Calculated properties

RuCoCu2 (P3m1) by DFT (r2SCAN) -> electronic density of states near the Fermi level (within about 0.2 eV) 0.653 states/eV per atom, mean magnitude of the group velocity on the Fermi surface 4.279 10⁵ m/s, DOS spin polarization near EF 16.66 %, maximum site-projected spin moment 1.888 μ_B
gallium indium oxide (GaInO3) (R-3), (0001)-oriented surface, 14.1 Å film by DFT (PBE) (remark: doubtful: it includes the strain energy of another functional's geometry) -> E_surf 1.09 J/m2
Heusler TiRu2Al, Ga substitutional on Al (GaAl), 1 in 8 by PET-OMat-S (machine-learned potential) -> energy of substitution 0.60 eV
Ti3CN2 (C2/m) by DFT (PBEsol) -> E_form -1.64 eV/atom
scandium gallium nitride (ScGaN2) (R-3m), (10-10)-oriented surface, 5.4 Å film by HSE03 (remark: doubtful: the cells may differ in a second way, such as a distortion that only some of them made, so their differences needn't come from the stated change) -> conduction band minimum below the vacuum level 2.45 eV
intermetallic WMo3 (C2/m), (100)-oriented surface, 8.9 Å film by EAM (force field) -> E_surf 2.30 J/m2
hexagonal Laves phase Be2Fe by DFT (PBEsol) -> electronic density of states near the Fermi level (within about 0.4 eV) 0.374 states/eV per atom, DOS spin polarization near EF -9.98 %, maximum site-projected spin moment 1.874 μ_B
intermetallic VW (Cmmm), (100)-oriented surface, 9.3 Å film by DFT (PBE) -> mean NN distance 2.596 Å, slab thickness d between the centres of the outermost atoms 7.496 Å, minimum nearest-neighbour distance 2.565 Å
Janus SnSSe (P3m1) by PBEsol+D3 -> calculated band-gap energy 0.67 eV; vs experiment: SnSSe (alloy, P-3m1): band gap = 1.59 eV (nanostructure, diffuse reflectance)
beta-LiAl (Fd-3m), (110)-oriented surface, 6.7 Å film by DFT (r2SCAN) (remark: doubtful: it includes the strain energy of another functional's geometry) -> E_surf 0.81 J/m2
platinum nickel silicide (PtNiSi2) (Pmn2_1), (100)-oriented surface, 3.5 Å film by DFT (PBEsol) -> electronic density of states near the Fermi level (within about 0.2 eV) 0.584 states/eV per atom
tantalum molybdenum sulfide (TaMoS4) (Pm), two-dimensional crystal, 2 layers by DFT (PBE) -> electronic density of states near the Fermi level (within about 0.2 eV) 0.430 states/eV per atom
SnGeO4 (P2_1/c), (010)-oriented surface, 9.8 Å film by DFT (PBEsol) -> ionization energy 7.70 eV
barium zirconium tin oxide (Ba2ZrSnO6) (Fm-3m), neutral Sn monovacancy (VSn), 40-atom cell, from the pure elements by DFT (PBEsol) (remark: doubtful: it includes the strain energy of another functional's geometry) -> formation energy 11.37 eV
yttrium lutetium oxide (YLuO3) (P3m1), (11-20)-oriented surface, 3.6 Å film by DFT (r2SCAN) -> mean NN distance 2.094 Å, slab thickness d between the centres of the outermost atoms 2.236 Å, minimum nearest-neighbour distance 2.070 Å
Fe2TeO6 (P4_2/mnm), (001)-oriented surface, 17.9 Å film by PBE+U (remark: not the ground state) -> magnetization M 1.11 μB per atom
GeSi3 (C2/m), (100)-oriented surface, 19.0 Å film, hydrogen-capped by HSE06@PBE -> calculated Eg (direct) 1.475 eV
half-Heusler YNiBi by DFT (PBEsol) -> lattice parameter along the a axis 6.385 Å; vs experiment: a = 6.408 Å (powder XRD)
Sn2GeSiO8 (Cmm2), Bi substituting for Sn (site 1 of 2), 1 in 8 by DFT (PBE) (remark: doubtful: the moment doesn't fit the electron count, so bands are partly filled on this k-mesh) -> total magnetization of the cell 0.588 μ_B, maximum site-projected spin moment 0.074 μ_B
tantalum niobium carbide (TaNbC2) (P-3m1), (10-10)-oriented surface, 10.8 Å film by r2SCAN+SOC -> work function Φ 4.59 eV
TiNbGe2Si2 (C2) by DFT (r2SCAN) (remark: doubtful: it includes the strain energy of another functional's geometry) -> E_form -0.40 eV/atom
cadmium sulfide (CdS) (P6_3/mmc), (11-20)-oriented surface, 15.3 Å film by PET-OMAD-S (machine-learned potential) -> E_surf 0.45 J/m2
HgZnSSe (P3m1), (11-20)-oriented surface, 6.1 Å film by HSE06@PBE -> conduction band minimum below the vacuum level 3.97 eV
NbMo3S4Se4 (Pm) by r2SCAN+D3(BJ) -> electronic density of states near the Fermi level (within about 0.4 eV) 0.297 states/eV per atom
niobium tungsten selenide (NbWSe4) (Cm), two-dimensional crystal, 2 layers by PBE+D3(BJ) -> mean NN distance 2.548 Å, distance between the outermost atomic planes 9.721 Å, mean interlayer spacing ⟨d⟩ 6.262 Å
intermetallic CoCu2Al (R-3m), neutral Al monovacancy (VAl), 36-atom cell by DFT (PBEsol) -> average outward breathing displacement of the defect's nearest neighbours -0.029 Å, greatest distance moved by any host atom 0.061 Å
GaS, Cd substituting for Ga in a sheet, 1 in 18 by PW91 (remark: doubtful) -> ionization energy 5.94 eV
In2Ga3YN6 (P3m1) by DFT (PBEsol) -> lattice parameter along the a axis 3.393 Å, c lattice constant 16.58 Å
SnSi4C5 (R3m), Bi substitutional on Si (BiSi) (site 3 of 4), 1 in 16 by PET-OMat-S (machine-learned potential) -> energy of substitution 4.53 eV
GeSiO4 (P21), (001) surface, 21.1 Å film by PBE0@PBE -> ionization energy 9.90 eV
cadmium telluride (CdTe), slab cut parallel to the (110) plane, about 14 Å thick, with Se for the outermost Te by RPBE -> calculated Eg (direct) 1.167 eV
indium gallium aluminum arsenide (InGaAlAs3) (Imm2), (010)-oriented surface, 4.1 Å film by PET-OMAD-S+D3(BJ) (machine-learned potential) -> E_surf 0.79 J/m2